Computed values

PBEsol run on KLaSn2O6 in P4/mmm finished: electron band mass = 0.21 m_e
PBE run on Ti4Nb2C3N3 in Pm finished: density of states within about 0.4 eV of the Fermi energy = 0.336 states/eV per atom
PBE run on WS3 in Pm-3m finished: density of states within about 0.2 eV of the Fermi energy = 0.648 states/eV per atom, average band velocity magnitude at EF = 5.172 10⁵ m/s, Voigt–Reuss–Hill shear modulus = 41.54 GPa, Hill Young's modulus EH = 108.9 GPa, elastic stiffness c11 = 216.9 GPa, elastic stiffness c12 = 35.36 GPa
r²SCAN+rVV10 run on alpha2-Ti3Ga finished: cell volume per atom = 16 Å3/atom [experiment: volume 16.54 Å³/atom (diffraction)]
r²SCAN run on Hf3ZrO8 in Amm2, on the lattice of Hf3TiO8 finished: electron band mass = 1.10 m_e
SCAN run on MoNbWC3 in P3m1 finished: density of states within about 0.2 eV of the Fermi energy = 0.406 states/eV per atom
LDA run on MnRh3B2C2 in P-6m2 finished: cell volume per atom = 9 Å3/atom
PET-MAD-S 1.6 (machine-learned potential) run on K5PS4Cl2 in Amm2 (remark: without LO-TO splitting) finished: maximum zone-center phonon frequency (no LO-TO splitting) = 532 cm⁻¹
HSE06@PBE run on 2H-WSe2, +2.4% biaxial strain in the (0001) plane, other dimensions held finished: computed E_gap = 1.3 eV [experiment: unstrained WSe2 (2H, P63/mmc): band gap 1.2 eV]
PBE run on NbWRu2O8 in P2/m, -0.8% biaxial strain in the (100) plane finished: computed E_gap = 0.0 eV
r²SCAN run on TiGe2O6 in C2 (remark: doubtful) finished: mh* (harmonic average over directions) = 3.951 m_e
PBEsol run on NaHgAs in P4/nmm finished: density of states within about 0.2 eV of the Fermi energy = 0.167 states/eV per atom
PBEsol run on CoPd3Cu2Sn6 in P-3m1, -3% uniaxial strain along [0001] finished: computed E_gap = 0.0 eV
PBEsol run on CrTaS4 in Cmmm, on the lattice of CrTaSe4 finished: computed E_gap = 0.0 eV
PBEsol run on ordered In0.5Ga0.5P in P-4m2, on the lattice of InGaAs2 finished: Voigt–Reuss–Hill shear modulus = 36.41 GPa, Hill Young's modulus EH = 84.86 GPa, elastic stiffness c11 = 94.91 GPa, elastic stiffness c12 = 6.56 GPa, elastic stiffness c13 = 24.37 GPa
PBE run on Mg2SnSiN4 in Pc finished: mean bond length between the Mg site and its 4 nearest neighbours = 2.120 Å
SevenNet-0 (machine-learned potential) run on WMo in Cmme, +1.5% biaxial strain in the (001) plane finished: E(ε) − E(0) = 3.025 meV atom⁻¹, average in-plane stress (tensile positive) = 1.706 GPa
SevenNet-l3i5 (machine-learned potential) run on HfTiO4 in Pmn21 finished: ΔEf = -3.2 eV atom⁻¹ [experiment: HfTiO4 (orthorhombic alpha-PbO2 type, disordered, Pbcn): formation enthalpy -2034 kJ/mol (powder, 298 K, oxide-melt solution calorimetry with tabulated oxide enthalpies)]
r²SCAN run on MgO (remark: doubtful: it includes the strain energy of another functional's geometry) finished: energy per atom referenced to the P63/mmc structure = -63.11 meV atom⁻¹
LDA run on HfTiV2O8 in Imm2 finished: a-axis length = 6.425 Å, lattice parameter b = 6.498 Å, length of lattice vector c = 5.897 Å, density = 6.154 g/cm³, ⟨dNN⟩ = 1.883 Å, shortest V nearest-neighbour distance = 1.850 Å
HSE06 run on InN, +1.5% uniaxial strain along [1-100] finished: computed E_gap = 0.5 eV [experiment: unstrained InN (P63mc): band gap 0.69 eV]
r²SCAN run on CuNi2O4 in Fd-3m finished: maximum site-projected spin moment = 0.980 μ_B
PBE+D3(BJ) run on Ga2AlN3 in P3m1, +1.5% biaxial strain in the (0001) plane finished: computed E_gap = 2.1 eV [experiment: Ga2AlN3 (alloy, P63mc): band gap 4.09 eV (film, photoluminescence peak)]
PBE run on Li2LaAl in Fm-3m finished: cell volume per atom = 21 Å3/atom
LDA run on orthorhombic KNbO3, +2% uniaxial strain along [100] finished: computed E_gap = 2.0 eV
LDA run on Hg3Zn5Se8 in Pm, +2% biaxial strain in the (001) plane finished: cell volume per atom = 25 Å3/atom
PBEsol run on ZrIr3Si3Ge in Pm finished: density of states within about 0.2 eV of the Fermi energy = 0.316 states/eV per atom
PBE run on MnNi4In in P63mc finished: total magnetic moment per atom = 0.9 μ_B/atom
PET-OMAD-S (machine-learned potential) run on Hg6TeS2Se3 in C2 finished: incompressibility = 50 GPa
PBEsol run on MnTe in P63/mmc (remark: not the ground state) finished: cell volume per atom = 21 Å3/atom [experiment: MnTe (Fm-3m): volume 26.73 Å³/atom (diffraction)]
LDA run on ordered Ga1.5Al0.5O3 in R-3 (remark: doubtful: it includes the strain energy of another functional's geometry) finished: ΔEf = -2.5 eV atom⁻¹
PBE run on Ti5V2C2N5 in R3m finished: ΔEf = -1.3 eV atom⁻¹